PBEsol predicts that AgCu2GaS4 (Pmn21) (-3% uniaxial strain along [001]) has a calculated band gap of 0.00 eV.
PET-OMat-S (machine-learned potential) predicts that PtCoCu2Al6 (P3m1) has a volume of 15.0 A^3/atom.
r2SCAN predicts that Heusler Co2FeSi has a N(E) within ~0.4 eV of EF of 0.331 states/eV per atom, a spin polarization around the Fermi energy of -11.46 % and a maximum local spin moment of 3.054 μ_B. As measured, it has an ordered moment of 2.6 μB (L2_1 full Heusler, for Fe, 300 K, XMCD at L2).
PBEsol predicts that Ga4AlAsP4 (Imm2) (+2.25% shear strain between [100] and [010]) (remark: doubtful) has a me* of 0.40 m_0.
r2SCAN predicts that Ti2Ag (I4/mmm) (-2.25% uniaxial strain along [001]) has an average transverse strain of 0.969 %.
PBEsol gives B4N3P (Amm2) a volume of 7.3 A^3/atom.
r2SCAN predicts that In8IrLa2 (P4/mmm) has a volume of 25.3 A^3/atom. Measurements on it find a volume of 24.79 Å³/atom (293 K, diffraction).
r²SCAN+rVV10 gives Sr (Im-3m) (-0.75% biaxial strain in the (111) plane) a volume of 54.1 A^3/atom. Experiment gives unstrained Sr (Fm-3m) a volume of 56.32 Å³/atom (diffraction).